Calculated properties

We ran HSE06@PBE on Mg2Hg3STe4 (Cm) and found that its calculated band gap is 0.91 eV.
When HfZrW2Mo2 (Imm2) is calculated with r2SCAN, the density of states within about 0.2 eV of the Fermi level is 0.447 states/eV per atom.
In experiments on Ge (Fd-3m), the volume is 22.64 Å³/atom (298 K, diffraction). We ran SevenNet-0 (machine-learned potential) on germanium (I4/mmm) and found that its volume is 25.2 Å³/atom.
We ran r2SCAN on GaB5As6 (Pmm2) (-2% strain applied along the [001] axis) and found that its volume is 14.9 Å³/atom.
We ran GFN1-xTB (tight binding) on InGa3Al2P2As4 (P1) and found that its energy relative to the P1 order with 50% unlike pairs is 2.820 meV/atom.
When PtSeTe (P3m1) ((10-10) biaxial strain, ε = -1.2%) is calculated with rev-vdW-DF2, the density of states within about 0.2 eV of the Fermi level is 0.349 states/eV per atom, the energy relative to the unstrained cell is 2.397 meV/atom and the mean in-plane stress, positive in tension is -1.389 GPa.
We ran rSCAN on Ta2CrMoP4 (P3m1) and found that its density of states within about 0.2 eV of the Fermi level is 0.511 states/eV per atom.
Experimentally, Mn5Sn3 (hexagonal NiIn type, P63/mmc) has a saturation moment per atom of 0.769 μB. When Mn5Sn3 (P6_3/mcm) is calculated with WC, the net magnetic moment is 1.92 μB/atom.
We ran PBEsol on L11 PtPd (R-3m) (-2% biaxial strain in the (0001) plane) and found that its strain normal to the (0001) plane is 2.201 %.
When Zn2SSe (P3m1) ((0001) biaxial strain, ε = +0.75%) is calculated with LDA, the calculated smallest direct gap is 1.489 eV.
When HfZrGe2O8 (I-4m2) is calculated with LDA, the calculated band gap is 4.08 eV.
When K2BrI (P4/mmm) is calculated with PET-OMAD-S (machine-learned potential), the formation energy is -1.70 eV/atom.
When sodium indate (R-3m) (+2% strain applied along the [11-20] axis) is calculated with LAK (remark: doubtful), the hole mass (harmonic mean over directions) is 1.684 m_e.
We ran SCAN on Pt4GeSi3 (R3) (in the unit cell of Ni4GeSi3) and found that its density of states within about 0.2 eV of the Fermi level is 0.233 states/eV per atom.
We ran optB88-vdW on Hf2Ta2TiSe10 (P3m1) and found that its density of states within about 0.4 eV of the Fermi level is 0.349 states/eV per atom.
We ran MACE-MPA-0 (machine-learned potential) on ZrWTi2C4 (R-3m) ((0001) biaxial strain, ε = -1.5%) and found that its volume is 10.8 Å³/atom.